formula; space group; case; functional; remark; result; measured
Mg2CaAs2O8; P-3, no. 147; using the CaMg2P2O8 cell parameters; DD-RSH-CAM; -; calculated VBM–CBM gap 8.7 eV; -
MgPb2S2Se; I4/mmm; at 2 GPa; r²SCAN50; -; calculated VBM–CBM gap 3.5 eV; -
Be2MgF6; P-31m, no. 162; -; r²SCAN+rVV10; -; CBM effective mass 0.59 m_0; -
K2S (dipotassium sulfide); P42/mnm, no. 136; -; hybrid DFT (HSE06); -; V/N 41 Å³/atom; K2S (Fm-3m): volume = 33.65 Å³/atom (diffraction)
Ni2RuSi3; P4/mmm, no. 123; -; DFT-PBEsol; -; "density of states within about 0.2 eV of the Fermi energy 0.283 states/eV per atom; G_VRH 62.67 GPa; E_Hill 171.8 GPa; C11 317.8 GPa; C12 188.0 GPa; C13 159.6 GPa"; -
InNbO4 (indium niobate); F-43m, no. 216; -; mBEEF; -; heat of formation -2.4 eV atom⁻¹; -
Fe4Ga3Ge; P4/mmm; -; DFT-PBEsol; -; B_0 200 GPa; -
BaSiO3 (barium metasilicate); R-3m, no. 166; under biaxial strain of -1.2% in the (11-20) plane; PET-OMat-S (machine-learned potential); -; V/N 12 Å³/atom; -
ordered Ag2HgSiTe2.5Se1.5; P1, no. 1; -; DFT-PBEsol; -; "mass density 6.495 g/cm3; avg. NN distance r_NN 2.497 Å; lattice parameter a 7.160 Å; lattice parameter b 7.355 Å; lattice parameter c 8.564 Å; average bond length from Te to its 4 closest atoms 2.707 Å"; -
ordered BeZn0.5Cd0.5Se2; Pm, no. 6; -; DFT (r2SCAN); without LO-TO splitting; highest optical phonon frequency at Γ 524 cm-1; -
AlAg3La2; Cm, no. 8; -; PET-OMat-S (machine-learned potential); -; "G_VRH 15.85 GPa; E_Hill 43.36 GPa; Poisson's ratio (Hill) 0.368; polycrystalline P-wave velocity 3.264 km s⁻¹; polycrystalline transverse sound velocity 1.492 km s⁻¹; Debye temperature from elastic constants 172.6 K"; -
SnZr2; I4/mmm, no. 139; using the Ta2Sn cell parameters; DFT (LDA); -; calculated VBM–CBM gap 0.0 eV; -
Al4GeSnO10; Amm2; -; DFT (r2SCAN); -; "mass density 4.585 g/cm3; avg. NN distance r_NN 1.850 Å; lattice parameter a 9.772 Å; lattice parameter b 3.600 Å; lattice parameter c 9.456 Å; average nearest-neighbor distance at the 6-coordinate Sn site 2.053 Å"; -
PbSn2SiO8; C2/m, no. 12; -; PET-MAD-S 1.6 (machine-learned potential); -; V/N 11 Å³/atom; -
Ti2Hf2CN3; Pmmm, no. 47; -; PET-MAD-S 1.6 (machine-learned potential); -; heat of formation -1.8 eV atom⁻¹; -
Ni2SrSiGe; Fmm2, no. 42; -; DFT-PBEsol; -; V/N 17 Å³/atom; -
CuTe2S; Cm; -; hybrid DFT (HSE06); -; V/N 25 Å³/atom; -
ordered Sr0.5Ca0.5AuAl; P-3m1, no. 164; using the SrCaAu2Ga2 cell parameters; DFT (r2SCAN); -; "density of states within about 0.2 eV of the Fermi energy 0.566 states/eV per atom; directionally averaged bare plasma frequency 4.898 eV; ħω_p,ab 5.557 eV; ω_p ∥ c 3.198 eV; directionally averaged resistivity–mean free path product 14.48 10⁻¹⁶ Ω m²; in-plane ρ_0 × λ (⊥ c) 11.61 10⁻¹⁶ Ω m²"; -
ordered Sr0.5Ca1.5Ag3Ga; R3m, no. 160; -; PET-MAD-S 1.6 (machine-learned potential); without LO-TO splitting; highest optical phonon frequency at Γ 181 cm-1; -
AsPTe3; P2/m; -; HSE06+D3(BJ); -; heat of formation 0.1 eV atom⁻¹; -
La2PtAl; Amm2; -; hybrid DFT (HSE06); -; calculated VBM–CBM gap 0.0 eV; -
NaLaPbSeTe2; Cmcm, no. 63; -; DFT-PBEsol; doubtful; "orientationally averaged electronic relative permittivity ε_r,∞ 12.29; static refractive index n(0) averaged over directions 3.506"; -
GaIn2Ru6Hf3; Immm, no. 71; -; DFT-PBEsol; -; "polycrystalline P-wave velocity 5.039 km s⁻¹; polycrystalline transverse sound velocity 2.597 km s⁻¹; Debye temperature from elastic constants 344.8 K"; -
SnAg2BaS4; I222, no. 23; -; hybrid DFT (HSE06); -; "lattice parameter a 6.857 Å; lattice parameter b 7.269 Å; lattice parameter c 8.229 Å; mass density 4.859 g/cm3; avg. NN distance r_NN 2.534 Å; d_min(Sn–first shell) 2.397 Å"; a = 6.885, b = 7.122, c = 8.136 Å (single crystal, single-crystal X-ray diffraction, on the paper's own axes), density = 5.022 g/cm³ (orthorhombic, X-ray density)
Cu3AgO2; P2, no. 3; -; MACE-MPA-0+D3(BJ) (machine-learned potential); -; frequency of the lowest Γ-point optical mode (negative values denote imaginary frequencies) 26.25 cm-1; -
Pt3V; Fmmm, no. 69; -; hybrid DFT (HSE06); -; V/N 15 Å³/atom; Pt3V (Pm-3m): volume = 14.49 Å³/atom (diffraction)
MgHgSe2; R3m; -; DFT (r2SCAN); -; "mass density 5.703 g/cm3; avg. NN distance r_NN 2.605 Å; lattice parameter a 4.303 Å; lattice parameter c 20.86 Å; average nearest-neighbor distance at the 4-coordinate Hg site 2.666 Å"; -
GaZn2NaO4; I-42m, no. 121; +2% biaxial (110) strain at constant perpendicular cell length; DFT-PBEsol; without LO-TO splitting; highest optical phonon frequency at Γ 607 cm-1; -
Y4TeSe3At4; Cm; -; r²SCAN+D3(BJ); -; "m_h* (harmonic average over directions) 0.536 m_0; highest Γ-point phonon frequency of the simulation cell 206.2 cm-1"; -
HfZrS3Te; P3m1; -; HSE06+D3(BJ); -; density of states within about 0.2 eV of the Fermi energy 0.155 states/eV per atom; -
Cd4PbSe5; Imm2, no. 44; under +3.6% shear between [100] and [010]; DD-RSH-CAM+SOC; -; calculated smallest valence-to-conduction band gap at the same k-point 2.400 eV; -
Ca4CsAs3; P4/mmm, no. 123; -; DFT-PBEsol; -; CBM effective mass 0.35 m_0; -